First-principles data

Experimentally, TiO2 (P42/mnm) at ambient pressure has a volume of 10.41 Å³/atom (diffraction). Within DFT (LDA), rutile (TiO2) (at 7.5 gigapascals) is found to have a volume of 10 Å³ per atom. Within DFT-PBEsol, PbGa2Te4 (space group I-4m2, No. 119) is found to have a volume of 31 Å³ per atom.